Simulation summary

formula & space group & case & lab value & functional & result \\
\hline
Ac2AlSn & Fm-3m & - & - & r²SCAN & E_form -0.44 eV atom⁻¹ \\
TmNi3BeB & P6/mmm & - & - & PBE & E_form -0.54 eV atom⁻¹ \\
Cu9O8 & Pmmm & - & - & r²SCAN & maximum local moment m_max 0.58 μ_B; μ0M 0.00 T; E(lowest non-FM order) − E(FM) -33 meV per magnetic atom \\
Na2ZrS3 & C2/m & - & - & DD-r2SCANH with spin-orbit coupling & calculated VBM–CBM gap 3.21 eV \\
RbLiP2O6 & C2 & - & - & r²SCAN & total magnetic moment per atom 0.00 Bohr magnetons per atom \\
β-beryllium hydroxide & - & - & - & HSE06 & calculated smallest valence-to-conduction band separation at the same k-point 7.54 eV \\
NaBaI3 & Cmcm & - & - & r²SCAN & volume per atom 40.4 Å3/atom \\
ordered PtSb1.25As0.75 & R3 & - & - & r²SCAN & E_form -0.52 eV atom⁻¹ \\
CdCl2-type NiI2 & R-3m & start: HSE06 & - & spin-polarised G0W0 from HSE06 (with PBE+U's spin-orbit coupling added) & HSE06+G0W0 band gap with spin-orbit coupling 2.82 eV; conduction-band-edge exchange splitting ΔEex (G₀W₀/HSE06 + SOC) 0.00 eV; HSE06+G0W0+SOC energy of the lowest empty d level relative to the conduction band minimum 0.00 eV \\
Na2CdSe2 & P-4m2 & - & - & r2SCAN+rVV10 & E_form -0.93 eV atom⁻¹ \\
PbHf(BO3)2 & R-3 & - & - & r²SCAN & density ρ 6.80 g/cm^3; formation energy with respect to competing phases -4 meV/atom; cohesive energy 6.59 eV atom⁻¹ \\
Cr2H3(NH2)3 & R3m & - & - & r2SCAN+rVV10 & density ρ 1.99 g/cm^3; cohesive energy 3.37 eV atom⁻¹ \\
Cu2S & P43212 & - & - & r2SCAN+rVV10 & modulus of elasticity in shear 33 GPa; elastic modulus (E) 90 GPa \\
Ca3SiH2 & Cmcm & - & - & r2SCAN+rVV10 & volume per atom 20.1 Å3/atom \\
cubic hafnium oxide & - & - & HfO2 (phase not stated): band gap = 5.5 eV (bulk) & HSE06 & calculated VBM–CBM gap 5.43 eV \\
Y3Cu2 & P4/mbm & - & - & PBE & volume per atom 23.6 Å3/atom \\
MoIrP & P-62m & - & - & PBE & E_form -0.50 eV atom⁻¹ \\
AlCr2VO6 & R3 & - & - & r2SCAN+rVV10 & total magnetic moment per atom 0.20 Bohr magnetons per atom \\
δ-tantalum nitride & Fm-3m & - & TaN (P6/mmm): volume = 11.28 Å³/atom (diffraction) & PBE & volume per atom 10.8 Å3/atom \\
Ba2Lu2S5 & Cmc21 & - & - & r2SCAN+rVV10 & weight loss as sulfur in the first decomposition step 4.1 % \\
TiTa2VC4 & I4/mmm & - & - & r²SCAN & volume per atom 10.5 Å3/atom \\
Mg2CoMnO4 & R3m & - & - & r2SCAN+U & density ρ 4.79 g/cm^3; formation energy with respect to competing phases 21 meV/atom \\
HgAu2SnTe4 & Pc & - & - & r2SCAN+rVV10 & K0 21 GPa \\
CoMnF6 & C2/c & - & - & r2SCAN+U & volume per atom 16.9 Å3/atom \\
U2VC3 & R-3m & - & - & r²SCAN & E_form -0.33 eV atom⁻¹ \\
CaHg2F6 & P-62m & start: r²SCAN & - & G0W0 from r2SCAN & minimum direct band gap Eg (G0W0 on r2SCAN) 4.41 eV; G₀W₀/r²SCAN gap difference Eg(direct) − Eg(fundamental) 0.06 eV \\
BeAl2Se4 & I-4 & - & - & HSEsol & total magnetic moment per atom 0.00 Bohr magnetons per atom \\
WCo3B4 & Pm & - & - & r²SCAN & modulus of elasticity in shear 146 GPa; elastic modulus (E) 374 GPa \\
NpCoGe & Pnma & - & - & r²SCAN & total magnetic moment per atom 0.87 Bohr magnetons per atom \\
strontium magnesium fluoride & Cmc21 & - & - & HSE06 & E_form -3.86 eV atom⁻¹ \\
Tl2HgGeO4 & I-42m & - & - & r2SCAN+rVV10 & volume per atom 16.8 Å3/atom \\
Hg2SnSe4 & I-4 & - & - & G0W0 from r2SCAN & minimum direct band gap Eg (G0W0 on r2SCAN) 1.08 eV; G₀W₀/r²SCAN gap difference Eg(direct) − Eg(fundamental) 0.00 eV \\